Computed values

cubic PbTiO3, input space group Pmmm, No. 47
functional: GW (G0W0@PBEsol)
calculated direct band gap: 3.106 eV

L12 MnPt3 in Pm-3m, #221, at a pressure of 6 GPa
functional: GGA-PBE
atomic volume: 14.8 Å3/atom
measured: MnPt3 (Pm-3m) at ambient pressure: volume = 14.80 Å³/atom (diffraction)

cubic LiBaLaTeO6 in F-43m, #216, at a pressure of 8 GPa
functional: mBJ
remark: doubtful
hole effective mass mh* harmonically averaged over directions: 1.504 mₑ

Pb2BiTaO6 in R-3
functional: HSE06@PBE
calculated energy gap: 2.94 eV

HfGeSi2O8 in I-4m2, -1% biaxial strain in the (110) plane
functional: GGA-PBEsol
atomic volume: 10.0 Å3/atom

rhombohedral NaBiS2 in R-3m, #166
functional: r2SCAN meta-GGA
remark: without LO-TO splitting
maximum zone-center phonon frequency (no LO-TO splitting): 258 cm⁻¹

trigonal In3Al3NSb5 in P3m1, #156
functional: HSE03
calculated energy gap: 0.00 eV

trigonal Mg2Hg4Se3Te3 in P3m1, #156
functional: GGA-PBEsol
ρ_calc: 6.552 g/cc
mean NN distance: 2.678 Å
unit-cell parameter a: 4.451 Å
unit-cell edge length c: 21.72 Å
mean Hg-site bond distance (CN = 4): 2.740 Å

trigonal YMnNbO6 in P312, #149
functional: PBE+U
largest local spin magnetic moment μ_spin: 3.060 μB

tetragonal RbLiPb2Cl6 in P4/mmm, #123, at the lattice parameters of CsLiPb2Cl6
functional: HSE06@PBE
calculated direct band gap: 2.242 eV

SiSn in P-6m2
functional: WC
electronic density of states near the Fermi level (within about 0.2 eV): 0.290 states/eV per atom

hexagonal B3N2P in P-6m2, #187
functional: r²SCAN+rVV10
calculated energy gap: 0.00 eV